## ordered Mg₀.₅Cd₀.₅Rh (#225)
DFT-PBEsol results
atomic volume: 15.4 Å³ per atom

## Ca3PbN (Pm-3m)
DFT-r2SCAN results
atomic volume: 23.6 Å³ per atom

## Si₁₂O₂₃ (#1)
DFT-r2SCAN results
atomic volume: 14.6 Å³ per atom

## Pt₂YB (#180)
DFT-r2SCAN results
atomic volume: 16.3 Å³ per atom

## NaTe₂O₆ (#3)
DFT-r2SCAN results
atomic volume: 14.2 Å³ per atom

## perovskite ScErO₃
DFT-r2SCAN results
atomic volume: 12.0 Å³ per atom

## ZrCdCs₂Se₄ (#70)
DFT-r2SCAN results
atomic volume: 38.4 Å³ per atom

## Rh₂H₃ (#160)
DFT-r2SCAN results
atomic volume: 7.6 Å³ per atom

## MgLiSb (#129)
DFT-r2SCAN results
atomic volume: 24.4 Å³ per atom

## Ga₅Zn₂Au₄Ca₃ (#71)
DFT-r2SCAN results
atomic volume: 19.2 Å³ per atom

## Na₂ZrO₆H₆ (#147)
r2SCAN+rVV10 results
atomic volume: 9.4 Å³ per atom

## Hg₄Ca₃Po (#160)
DFT-r2SCAN results
atomic volume: 28.4 Å³ per atom

## PbHgSr₂ (#139)
r2SCAN+rVV10 results
atomic volume: 32.3 Å³ per atom

## NiAs-type RhBi (P63/mmc)
DFT-r2SCAN results
atomic volume: 21.0 Å³ per atom
experiment: volume 20.55 Å³/atom (diffraction)

## Sn₃RbSbTe₅ (#8)
DFT-r2SCAN results
atomic volume: 36.3 Å³ per atom

## Zr6CuGa (Pm-3)
DFT-r2SCAN results
atomic volume: 20.3 Å³ per atom